First-principles data

At the HSE level, tetragonal Sc2N (I41/amd) shows an average volume per atom of 15.9 Å3/atom.

At the HSE12s level, hexagonal MoN (molybdenum mononitride) (P63/mmc) (uniaxial [0001] strain of +1%) shows an average volume per atom of 9.7 Å3/atom. Experimentally, unstrained MoN (P63mc) has a volume of 10.01 Å³/atom (diffraction).

According to HSE, tetragonal MgPtPd2 (P4/mmm) has a compression modulus of 155 GPa.

At the GGA-PBEsol level, rhombohedral Lu2IrNi3 (R-3m) (at the lattice parameters of Sc2IrNi3) shows a D(E) averaged from about 0.2 eV below to about 0.2 eV above EF of 0.855 states/eV per atom.